DFT results

Li₂O [#225], (111) in-plane biaxial strain of -1% by PET-MAD-S 1.6 (machine-learned potential) (remark: without LO-TO splitting) => highest zone-center phonon frequency 576 cm⁻¹ [lab value: unstrained Li2O (antifluorite, Fm-3m): highest zone-centre phonon 520 cm⁻¹ (powder, Raman spectroscopy)]
ScYAl₂N₄ [#123] by HSEsol => calculated smallest direct gap 1.548 eV
YSc2InN4 [Pmmm] by MACE-MPA-0 (machine-learned potential) => lowest optical phonon at the zone centre (negative if imaginary) 118.0 cm⁻¹
C40 HfSn₂, (0001) plane strained biaxially by +2.4%, remaining dimensions unchanged by r2SCAN meta-GGA (remark: doubtful) => energy relative to the unstrained cell 17.99 meV/atom
O3-NaRuO₂, -3% [0001] uniaxial strain by DFT (PBE) => largest spin moment on one atom 0.819 μB, energy relative to the unstrained cell 3.743 meV/atom, uniaxial stress, positive in tension -3.094 GPa
ZrSnS₃Se [#156], (0001) in-plane biaxial strain of +0.75% by PET-MAD-S 1.6+D3(BJ) (machine-learned potential) => volume 24 Å³ per atom
PtWS₄ [#10] by MS2 (remark: doubtful: it includes the strain energy of another functional's geometry) => formation energy -0.3 eV per atom
Pd₂Si [#189] by DFT (PBEsol) => density 9.607 g/cm³, mean distance to the nearest neighbour 2.457 Å, lattice constant a 6.471 Å, lattice constant c 3.445 Å, mean distance from the Pd site to its first shell of neighbours 2.646 Å [lab value: density 9.59 g/cm³, a = 6.49, c = 3.45 Å (C22 type)]
InBP₂ [#164] by PET-OMat-S (machine-learned potential) (remark: doubtful: it includes the strain energy of another functional's geometry) => formation energy 0.3 eV per atom
Al₂AsSb [#115], in the unit cell of Ga₂AsSb by RPBE+D3 => calculated smallest direct gap 0.784 eV
cubic HfO2 [Fm-3m] by HSE06@PBE => calculated smallest direct gap 5.626 eV [lab value: HfO2 (monoclinic, P21/c): smallest direct gap 5.61 eV (powder, 300 K, diffuse reflectance)]
Cu, +0.8% [110] uniaxial strain by PET-OMat-S (machine-learned potential) => energy relative to the unstrained cell 0.311 meV/atom, uniaxial stress, positive in tension 1.026 GPa
simple cubic Sb by PBEsol+D3(BJ) => volume 27 Å³ per atom [lab value: volume 31.55 Å³/atom (diffraction)]
CuCoAl₂ [#123] by r2SCAN meta-GGA => volume 12 Å³ per atom
Cr2F3Cl3, sheet by r2SCAN meta-GGA (remark: doubtful) => ionization potential 7.1 eV
PbTiI₆ [#146] by PBE+D3(BJ) => formation energy -1.0 eV per atom
FeNi [#221] by r2SCAN meta-GGA => density of states within about 0.2 eV of the Fermi level 1.240 states/eV per atom, mean Fermi velocity 3.261 10⁵ m/s, spin polarisation near the Fermi level -78.22 %, largest spin moment on one atom 3.046 μB [lab value: FeNi (alloy, Fm-3m): ordered moment 2.6 μB (for Fe, neutron diffuse scattering)]
Cd₂Mn₃O₈ [#12], (010) in-plane biaxial strain of -1.5% by PET-OMat-S (machine-learned potential) => energy relative to the unstrained cell 4.229 meV/atom, mean in-plane stress, positive in tension -3.838 GPa
WMo3Te8 [Imm2] by rVV10 => lattice constant a 3.599 Å, lattice constant b 28.45 Å, lattice constant c 6.233 Å, density 7.765 g/cm³, mean distance to the nearest neighbour 2.766 Å, shortest distance from W to its first shell of neighbours 2.765 Å
Hf3Ni2Si3 [Cmcm], +0.8% biaxial strain in the (010) plane by DFT (PBEsol) => calculated band gap 0.0 eV
HfTi₂TaO₈ [#44] by r2SCAN+rVV10 => density of states within about 0.4 eV of the Fermi level 0.278 states/eV per atom, spin polarisation near the Fermi level 74.55 %, largest spin moment on one atom 0.521 μB
In₃PSb₂ [#156] by DFT (PBEsol) => density 5.450 g/cm³, mean distance to the nearest neighbour 2.682 Å, lattice constant a 4.458 Å, lattice constant c 10.95 Å, mean distance from the P site to its 4 nearest neighbours 2.638 Å
O3-type NaCrO₂, in the unit cell of NaNiO₂ by r2SCAN meta-GGA => largest spin moment on one atom 2.878 μB
HfTiO₄ [#115] by GW (G0W0@PBE) => calculated band gap 3.9 eV [lab value: HfTiO4 (orthorhombic, Pbcn): optical gap 3.42 eV (film, annealed, indirect allowed transition, XPS Hf:Ti 0.38:0.62, optical absorption)]
Be₅CoO₆ [#8] by MACE-MPA-0 (machine-learned potential) (remark: not the ground state) => volume 8 Å³ per atom
BaPbZr₂O₆ [#6] by HSE06@PBE (remark: doubtful: the step to a band edge, which was taken from another method's bands, may not hold here) => calculated band gap 4.7 eV
Co₃NiSi₈ [#12] by DFT (PBEsol) => lattice constant a 12.50 Å, lattice constant b 3.762 Å, lattice constant c 6.514 Å, density 5.068 g/cm³, mean distance to the nearest neighbour 2.294 Å, β of the conventional cell 100.1 °
IrSb₃ [#204], -2.4% [111] uniaxial strain by AM05 => energy relative to the unstrained cell 6.495 meV/atom, uniaxial stress, positive in tension -3.425 GPa
Ta2O5 [Cmmm], -2% biaxial strain in the (100) plane by RPBE => volume 14 Å³ per atom [lab value: unstrained Ta2O5 (Pmmm): volume 12.73 Å³/atom (diffraction)]
Sc₃Ta₃Cd₂ [#115], (100) in-plane biaxial strain of +2% by PET-OMat-S (machine-learned potential) => volume 21 Å³ per atom
Sb₂Te₃ [#166] by LDA (VWN) => calculated band gap 0.0 eV [lab value: band gap 0.3 eV (rhombohedral)]
TaVH [#8], (001) in-plane biaxial strain of -3% by optB88-vdW => density of states within about 0.2 eV of the Fermi level 0.611 states/eV per atom, mean Fermi velocity 4.372 10⁵ m/s, energy relative to the unstrained cell 14.24 meV/atom, mean in-plane stress, positive in tension -7.575 GPa